Calculated properties

monoclinic Sc4AsN3 (space group Cm, monoclinic) by PBEsol -> lowest optical phonon at the zone centre (negative if imaginary) 102.5 cm⁻¹
trigonal IrRu2 (space group P-3m1, trigonal) by PBE -> density of states within about 0.2 eV of the Fermi level 0.969 states/eV per atom, mean Fermi velocity 5.814 10⁵ m/s, Drude plasma energy (mean over directions) 8.983 eV, Drude plasma energy (in the basal plane) 9.634 eV, resistivity times mean free path, ρλ (mean over directions) 4.324 10⁻¹⁶ Ω m², resistivity times mean free path, ρλ (in the basal plane) 3.773 10⁻¹⁶ Ω m²
SnSiO4 (space group F-43m), at 1.5 GPa by RPBE (remark: doubtful) -> hole mass (harmonic mean over directions) 2.574 m_e
hexagonal BeNaCsF4 (space group P63, hexagonal) by r2SCAN -> mean electron mass 0.58 m_e
trigonal ScAl2N3 (space group P3m1, trigonal) by vdW-DF2 -> hole mass (harmonic mean over directions) 2.001 m_e
trigonal Al3ScLa2O9 (space group P-3m1, trigonal), in the La2YAl3O9 lattice by r2SCAN -> calculated band gap 2.4 eV
monoclinic Pt4S3Se3Te2 (space group Pm, monoclinic), +4.5% axial strain along [100] at fixed cross-section by PBE+D3(BJ) (remark: doubtful) -> density of states within about 0.4 eV of the Fermi level 0.247 states/eV per atom
rhombohedral Ir3RuO8 (space group R-3, rhombohedral), +1% equibiaxial strain in (11-20) by PBE -> energy relative to the unstrained cell 3.050 meV/atom, mean in-plane stress, positive in tension 5.159 GPa
trigonal ScInNAs (space group P3m1, trigonal) by PET-OMAD-S (machine-learned potential) -> energy of formation -0.6 eV/atom
orthorhombic Sn8PdNi (space group C222, orthorhombic) by PBEsol -> energy of formation -0.2 eV/atom
rhombohedral Re3O4 (space group R-3m, rhombohedral), 3 GPa by MACE-MPA-0 (machine-learned potential) -> volume 10 Å³/atom
Ag3Ni2In (space group P-6m2), +2% biaxial strain in the (0001) plane by rSCAN -> calculated band gap 0.0 eV
Hg4SSeTe2 (space group P3m1), +1.6% uniaxial strain along [0001] by r2SCAN -> volume 32 Å³/atom
Na2AuP (space group Cmcm), +1% uniaxial strain along [001], other dimensions held by PBE -> mean distance to the nearest neighbour 2.670 Å, shortest distance from P to its first shell of neighbours 2.409 Å, longest distance from P to its first shell of neighbours 2.409 Å
cubic Ti2Ni (space group Fm-3m, cubic) by AM05 -> volume 16 Å³/atom; vs observed: Ti2Ni (Fd-3m): volume 14.94 Å³/atom (diffraction)
orthorhombic Be2HgS2Se (space group Imm2, orthorhombic) by SevenNet-0+D3(BJ) (machine-learned potential) -> volume 18 Å³/atom
orthorhombic MoW2NbSe8 (space group Imm2, orthorhombic), +0.75% equibiaxial strain in (010) by GFN1-xTB (tight binding) -> calculated band gap 0.0 eV
orthorhombic W2TaAg (space group Cmm2, orthorhombic) by PBE -> volume 17 Å³/atom
CdZnGa4O8 (space group F-43m), -2.4% biaxial strain in the (110) plane by PBEsol -> volume 11 Å³/atom
hexagonal VInC2 (space group P63mc, hexagonal) by PBEsol -> mean electron mass 0.93 m_e
hexagonal ordered Si0.25Ge0.75 (space group P-6m2, hexagonal) by PBEsol (remark: without LO-TO splitting) -> top optical phonon 452 cm-1
cubic MoLiKCl6 (space group F-43m, cubic) by PBEsol -> volume 24 Å³/atom
monoclinic Cu4AgAs3S4 (space group Pm, monoclinic), 4 GPa by r2SCAN -> density of states within about 0.4 eV of the Fermi level 0.265 states/eV per atom
K2NaCl3 (space group I4/mmm) by PBE+D3(BJ) -> mean electron mass 0.44 m_e